Compound  Symmetry  Case  Method  Remark  Calculated band gap [eV]  experiment
Li2WO4  R-3  -  SCAN  -  5.68  optical gap 4.1 eV (direct-transition Tauc fit, Kubelka-Munk Tauc plot)
Sr3Ga3TaSi2O14  P321, trigonal  -  RPBE  -  3.80  -
celestine (SrSO4)  Pnma, orthorhombic  -  DFT-HSE06  -  8.03  -
omeiite (OsAs2)  Pnnm, orthorhombic  geometry optimized with r2SCAN  PBEsol with its own U and V  -  0.82  optical gap 0.9 eV (at 300 K, by optical reflection, on a polycrystal)
alpha-Rh2O3  -  -  PBE0  -  3.33  optical gap 1.22 eV (Rh2O3-I, corundum, indirect, weak transition near 830 nm, reflectance)
GaSb  -  after r2SCAN+rVV10 structural relaxation  r2SCANh  -  0.95  band gap 0.67 eV (zincblende, 300 K)
palmierite-type Ba3V2O8  -  geometry optimized with r2SCAN  B3LYP  -  5.68  optical gap 3.57 eV (powder, diffuse reflectance edge)
BeSO4  I-4, tetragonal  -  DFT-r2SCAN  -  7.90  -
ThO2  Fm-3m  on the r2SCAN structure  mBJ  -  5.38  band gap 5.4 eV (fluorite (cubic), single crystal, spectroscopic ellipsometry)
KH3Se2O6  Pbcn, orthorhombic  -  PBE0  -  7.24  optical gap 4.9 eV (single crystal, 298 K, approximate value, optical absorption edge)
monoclinic ZnAs2  -  -  DFT-HSE06  -  0.90  band gap 1.05 eV (monoclinic, exciton optical spectroscopy)
α-Bi2O3  P21/c, monoclinic  -  r2SCAN+D4  -  2.71  band gap 2.8 eV (α, monoclinic)
Na2In2SiS6  Cc, monoclinic  -  B3LYP  -  3.57  band gap 3.27 eV (monoclinic)
rock-salt CrN  -  -  HSEsol  -  1.33  -
Li2In2GeSe6  Cc, monoclinic  after r2SCAN+rVV10 structural relaxation  r2SCANh  -  2.20  band gap 2.3 eV
Bi7O5F11  C2, monoclinic  geometry optimized with r2SCAN  r2SCAN's gap plus its shift to 300 K, by r2SCAN's harmonic phonons, and in part a learned potential's expansion of a structure that it relaxed and DFT didn't  -  3.64  band gap 4.05 eV (UV-vis diffuse reflectance)
CaMg2Bi2  P-3m1, trigonal  after r2SCAN+rVV10 structural relaxation  DD-RSH-CAM  without spin–orbit coupling, which may invert its bands  1.20  -
Pb7Bi4Se13  C2/m, monoclinic  -  revPBE+D3  D3 may have made this false  0.51  band gap 0.29 eV (monoclinic)
ZrGeTe4  Cmc21, orthorhombic  -  HSE06+D3  -  0.56  band gap 0.5 eV (photoresponse onset)
2H-SnS2  P-3m1  on the r2SCAN+rVV10 structure  HSE06 with spin-orbit coupling  -  2.32  band gap 2.2 eV (2H, indirect)
cooperite (PtS)  -  geometry optimized with r2SCAN  PBE0  -  2.33  band gap 1.4 eV (powder, diffuse reflectance)
CsBiGeS4  P21/c  on the r2SCAN+rVV10 structure  r2SCANh  -  2.64  CsBiGeS4 (monoclinic): band gap 2.28 eV
SrFe2As2  I4/mmm, tetragonal  -  r2SCANh  -  0.34  -
Ba6SbB3S12  P21/c, monoclinic  -  r2SCAN0  -  4.30  -
tetragonal Na3PS4  -  -  HSE06+D3  -  3.29  band gap 4.05 eV (powder, UV-vis diffuse reflectance)
MnV2O4  Fd-3m, cubic  -  DFT-HSE06  -  2.48  -
La4Cu6MnS10  P-1, triclinic  geometry optimized with r2SCAN  PBEsol with its own U and V  -  1.52  -
Pb4Ga4GeS12  P-421c  on the r2SCAN structure  G0W0 from HSE06  -  3.60  band gap 2.28 eV (optical absorption edge)
Tl2TeI6  P21/c, monoclinic  after r2SCAN+rVV10 structural relaxation  r2SCANh  -  2.13  optical gap 1.47 eV (optical)
Na2MnGe2Se6  I4/mcm  on the r2SCAN+rVV10 structure  LC-ωPBE  -  7.09  optical gap 1.93 eV (an indirect gap, at an unstated temperature, by UV-vis-NIR spectroscopy)
Ba3Sr2Ti5O15  C2/m  on the r2SCAN structure  HISS  -  3.96  Ba0.6Sr0.4TiO3 (alloy, Pm-3m): optical gap 3.1 eV (ceramic, UV-vis absorption)
wolframite-type MnMoO4  -  -  HSEsol  -  2.60  -